Simulation summary

Task: estimate the DFT-PBEsol result for ordered HfTa0.5Nb0.5N2 [P3m1] (P3m1 configuration, 20% heteroatomic pairs).
Answer: volume per atom 10.9 Å³/atom

Task: estimate the DFT-PBEsol result for ordered W0.5Mo0.5O3 [P4cc].
Answer: unit-cell edge length a 5.212 Å, lattice parameter c 7.933 Å, volumetric mass density 5.790 g/cm3, average nearest-neighbor distance 1.817 Å, shortest W–X distance (X in the first shell) 1.767 Å and longest W–neighbour distance in the first coordination sphere 1.902 Å

Task: estimate the revPBE result for InLi3 [Fm-3m].
Answer: volume per atom 19.1 Å³/atom

Task: estimate the DFT-PBEsol result for MoReO6 [Pmm2].
Answer: volumetric mass density 5.810 g/cm3, average nearest-neighbor distance 1.847 Å, unit-cell edge length a 3.767 Å, cell parameter along the b axis 7.547 Å, lattice parameter c 3.802 Å and ⟨dNN⟩ (Re site, 5-fold coordination) 1.874 Å

Q: What does DFT-PBEsol give for Ge2Sb2Te5 [Cm] (+2.4% uniaxial strain along [010])?
A: The longest Ge–neighbour distance in the first coordination sphere is 3.228 Å and the mean lateral strain ε_lat is -0.101 %.

Q: What does DFT-PBEsol give for tetragonal PbTiO3 [P4mm]?
A: The harmonic average of the effective mass of holes over crystal directions is 0.481 m_0.

Q: What does DFT-PBEsol give for CuAl [P-6m2] (+2% [1-100] uniaxial strain) (remark: without LO-TO splitting)?
A: The highest optical phonon frequency at Γ is 333 cm-1.

Task: estimate the PBE0@PBE result for demicheleite-(Cl) (BiSCl) [Pnma] (-1% biaxial strain in the (001) plane).
Answer: theoretical bandgap energy 3.21 eV
Experimentally, unstrained BiSCl (Pnma) has a band gap of 1.89 eV (experimental value quoted from Springer Materials).

Task: estimate the WC result for InLiO [P4/mmm] (+4.5% biaxial strain in the (110) plane).
Answer: electronic density of states near the Fermi level (within about 0.2 eV) 0.174 states/eV per atom and mean carrier speed at the Fermi energy 6.706 10⁵ m/s

Task: estimate the PBE+D3 result for thortveitite-type In2Si2O7 (+2.4% [100] uniaxial strain).
Answer: effective mass of electrons 0.35 m_0

Q: What does DFT-r2SCAN give for AlSc4N5 [I4/m]?
A: The volume per atom is 10.9 Å³/atom.

Task: estimate the DFT-PBE result for SnMgN2 [P3m1].
Answer: volume per atom 14.5 Å³/atom

Q: What does DFT-PBEsol give for ordered W0.5Mo0.5Si2 [C2/m] (+2% [100] uniaxial strain)?
A: The volume per atom is 13.5 Å³/atom.

Q: What does DFT-PBEsol give for Sn2ZnCuO6 [R3] (under 16 GPa pressure)?
A: The N(EF) is 0.437 states/eV per atom, the near-EF spin polarization is -100 % and the largest on-site spin moment is 0.618 μB.

Task: estimate the DFT-PBEsol result for Na6S5O [P31m] ((0001) biaxial strain, ε = +2.4%).
Answer: unit-cell edge length a 7.609 Å, lattice parameter c 5.193 Å, volumetric mass density 2.004 g/cm3 and average nearest-neighbor distance 2.281 Å

Q: What does SevenNet-l3i5 (machine-learned potential) give for LiNa3O2 [R-3m]?
A: The volume per atom is 19.1 Å³/atom.

Q: What does PBE+D3(BJ) give for MnPbI4 [R-3m]?
A: The lowest zone-center optical phonon frequency (negative if imaginary) is 16.73 cm-1.

Q: What does SevenNet-l3i5 (machine-learned potential) give for LuYMgGe2 [Cmmm] (remark: without LO-TO splitting)?
A: The highest optical phonon frequency at Γ is 225 cm-1.

Q: What does DFT-r2SCAN give for NiCoRu2Si8 [P2/m]?
A: The volume per atom is 13.8 Å³/atom.

Q: What does PET-OMAD-S+D3(BJ) (machine-learned potential) give for ordered MoS0.5SeTe0.5 [P21/m] (+2.4% biaxial (001) strain at constant perpendicular cell length)?
A: The E_strain is 15.35 meV/atom and the half-trace of the in-plane stress tensor (compression negative) is 5.057 GPa.

Q: What does DFT-PBE give for sinoite (Si2N2O) (+3% [010] uniaxial strain) (remark: without LO-TO splitting)?
A: The highest optical phonon frequency at Γ is 1047 cm-1.

Task: estimate the optB88-vdW result for ScTaCl8 [P2].
Answer: theoretical minimum direct band gap 2.067 eV

Task: estimate the DFT-PBEsol result for VNb2TaO10 [Amm2] ((100) biaxial strain, ε = +1%).
Answer: theoretical bandgap energy 1.74 eV

Q: What does DFT-PBE give for FeAgC2O6 [R-3] (remark: not the ground state)?
A: The volume per atom is 11.3 Å³/atom.